Calculated properties

* Sr₂PbH₈ (space group C2/m): B3LYP calculated lowest direct band-gap energy E_dir 2.944 eV
* Ga₆AsSb₅ (space group C222): GW (G0W0 from r²SCAN) calculated lowest direct band-gap energy E_dir 0.895 eV
* AgAuCl₄ (space group C2/m): HSE06+D3 calculated lowest direct band-gap energy E_dir 2.237 eV
* TiAsO₄F (space group C2/m), in the unit cell of HfAsO₄F: HSE06 hybrid DFT calculated lowest direct band-gap energy E_dir 4.565 eV
* B-Ta₂O₅: sX-LDA calculated lowest direct band-gap energy E_dir 4.470 eV; vs expt.: Ta2O5 (Amm2): band gap = 4.0 eV (powder, diffuse reflectance)
* CsGaTe₂ (space group Ama2): HSE06 hybrid DFT calculated lowest direct band-gap energy E_dir 2.337 eV, harmonic mean of the directional hole effective masses 0.826 mₑ
* Cd5Zn2Se7 (space group R3m), +1.5% biaxial strain in the (0001) plane, other dimensions held: HSE06 hybrid DFT calculated lowest direct band-gap energy E_dir 1.537 eV, energy difference ΔE with respect to the unstrained lattice 3.710 meV atom⁻¹, average in-plane normal stress (+ tensile, − compressive) 1.687 GPa
* C18H10Cl2 (space group P-1), at 2 GPa: GW (G0W0 from PBE) calculated lowest direct band-gap energy E_dir 2.311 eV
* RbMg₄Sb₃ (space group P4/mmm), ε_[001] = +1%, uniaxial: QSGW calculated lowest direct band-gap energy E_dir 1.925 eV
* ordered Cd₀.₂₅Mg₀.₇₅S₀.₇₅Se₀.₂₅ (space group Pmm2): GGA-PBEsol calculated lowest direct band-gap energy E_dir 2.321 eV
* AlHf₂NbO₈ (space group I4̄m2), -1.6% equibiaxial strain in (001): DFT-LDA calculated lowest direct band-gap energy E_dir 2.364 eV
* Sn2SeTe (space group Pmn21), +1.6% uniaxial strain along [100]: HSE06 hybrid DFT calculated lowest direct band-gap energy E_dir 1.100 eV
* CaSrPBr (space group R3m): GGA-PBEsol calculated lowest direct band-gap energy E_dir 1.628 eV
* MgPb₃Se₄ (space group P4̄3m): GW (G0W0 from r²SCAN) calculated lowest direct band-gap energy E_dir 1.625 eV
* Ca₃HfMn₂O₉ (space group P3̄m1): SCAN0 calculated lowest direct band-gap energy E_dir 4.688 eV, largest single-site spin moment (m_max) 2.831 Bohr magnetons
* SrGaSiH (space group P3m1), +2.4% equibiaxial strain in (101̄0): evGW0@r²SCAN calculated lowest direct band-gap energy E_dir 1.688 eV
* Ge₂Sb₂Se₅ (space group Cm), ε_[100] = +0.5%, uniaxial: HSEsol (remark: doubtful: the cells may differ in a second way, such as a distortion that only some of them made, so their differences needn't come from the stated change) calculated lowest direct band-gap energy E_dir 0.251 eV
* AgBaCoH6 (space group F-43m): WC calculated lowest direct band-gap energy E_dir 1.994 eV
* AgAlS₂ (space group R3m): TASK calculated lowest direct band-gap energy E_dir 3.038 eV; vs expt.: AgAlS2 (I-42d): band gap = 3.13 eV (single crystal, room-temperature gap)
* Zn₂HgS₃ (space group P1): HSE06 hybrid DFT calculated lowest direct band-gap energy E_dir 1.923 eV, harmonic mean of the directional hole effective masses 0.555 mₑ
* KH₂PO₃Te (space group Cm): GGA-PBEsol calculated lowest direct band-gap energy E_dir 3.008 eV
* Cs₆OSe₂ (space group P3̄m1), in the unit cell of Rb₆OSe₂: r²SCAN0 calculated lowest direct band-gap energy E_dir 4.430 eV
* cyclohexasulfur (S), pressure: 1 GPa: r2SCAN meta-GGA calculated lowest direct band-gap energy E_dir 2.386 eV
* ordered Cs₀.₅Rb₁.₅PdH₄ (space group P4̄), pressure: 2 GPa: HSEsol calculated lowest direct band-gap energy E_dir 4.249 eV
* HfSi₃O₈ (space group C2/m): HSE06@PBE calculated lowest direct band-gap energy E_dir 5.521 eV
* C₁₆H₂₄Cl₂N₂O₄ (space group P1̄), +2% equibiaxial strain in (001): HSE06+D3 calculated lowest direct band-gap energy E_dir 2.598 eV, energy difference ΔE with respect to the unstrained lattice 0.064 meV atom⁻¹, average in-plane normal stress (+ tensile, − compressive) 0.339 GPa
* SiO₂ (space group P2₁): HSE06 hybrid DFT calculated lowest direct band-gap energy E_dir 7.404 eV; vs expt.: SiO2 (P42/mnm): optical gap = 8.75 eV (single crystal, 290 K, optical absorption threshold)
* LaBi2O4Cl (space group P4/mmm): r2SCAN meta-GGA calculated lowest direct band-gap energy E_dir 2.034 eV; vs expt.: LaBi2O4Cl (P21/c): band gap = 2.79 eV (powder, optical absorption edge)
* FrKNaSb (space group P3̄m1): N12-SX calculated lowest direct band-gap energy E_dir 0.658 eV
* C₂ZnN₂ (space group I4̄2d): sX-LDA calculated lowest direct band-gap energy E_dir 7.174 eV
* Mg₂ZnBN₃ (space group P6₃/mmc), -2.25% equibiaxial strain in (0001): optB88-vdW calculated lowest direct band-gap energy E_dir 1.095 eV
* HP1-SiS₂: evGW0@r²SCAN calculated lowest direct band-gap energy E_dir 5.402 eV